Calculated properties

| crystal | symmetry | system | measured | method | remark | result |
|---|---|---|---|---|---|---|
| Sr2Mg3O5 | Immm, #71 | uniaxial [001] strain of +1.6%, laterally clamped | - | HSE06 | - | theoretical band gap 3.29 eV |
| AlBN2 | Cm, #8 | (010) in-plane biaxial strain of +1% | - | PBEsol on HSE06 bands with spin–orbit coupling | - | electron mobility at 300 K (mean over directions) 37.98 cm²/(V s); electron mobility at 300 K (in the strained plane, on average) 27.11 cm²/(V s); electron mobility at 300 K (normal to the strained plane) 59.72 cm²/(V s); hole mobility at 300 K (mean over directions) 11.58 cm²/(V s); hole mobility at 300 K (in the strained plane, on average) 1.670 cm²/(V s); hole mobility at 300 K (normal to the strained plane) 31.41 cm²/(V s) |
| CdBiO2I | I4mm | - | - | GGA-PBEsol | - | lowest optical phonon at the zone centre (negative if imaginary) 19.31 cm⁻¹ |
| CaRh3Ga2 | P6/mmm, #191 | - | - | rev-vdW-DF2 | - | energy of formation -0.62 eV/atom |
| Lu3GaC2F4 | Cm, #8 | - | - | r²SCAN | doubtful | hole mass (harmonic mean over directions) 0.857 m_e |
| MoSi2-type Zr2Pd | I4/mmm, #139 | - | - | r²SCAN | - | bulk modulus 130 GPa |
| V3PdN | Pm-3m | - | - | GAM | without LO-TO splitting | top optical phonon 658 cm-1 |
| Nb3MoRu2 | P4/mmm, #123 | - | - | WC | - | energy of formation -0.21 eV/atom |
| tetradymite (Bi2Te2S) | R-3m, #166 | shear strain of +3.38% between the [1-100] and [0001] directions | - | r2SCAN+rVV10 | - | mean distance to the nearest neighbour 3.011 Å; shortest distance from Bi to its first shell of neighbours 3.000 Å; longest distance from Bi to its first shell of neighbours 3.036 Å |
| VGa | Cmcm, #63 | (001) in-plane biaxial strain of +0.75% | - | r²SCAN | - | longest distance from V to its first shell of neighbours 2.880 Å; strain normal to the (001) plane -0.758 % |
| Sr2Cr3As2O2 | I-4m2, #119 | (001) in-plane biaxial strain of -3% | unstrained Sr2Cr3As2O2 (I4/mmm): ordered moment 3.1 μB (for Cr, 4 K, neutron powder diffraction) | GGA-PBEsol | - | density of states within about 0.2 eV of the Fermi level 0.559 states/eV per atom; spin polarisation near the Fermi level 46.13 %; largest spin moment on one atom 2.619 μB; energy relative to the unstrained cell 13.61 meV/atom; mean in-plane stress, positive in tension -4.767 GPa |
| B19 MoRh | Pmma, #51 | - | - | PET-MAD-S 1.6 (machine-learned potential) | without LO-TO splitting | top optical phonon 218 cm-1 |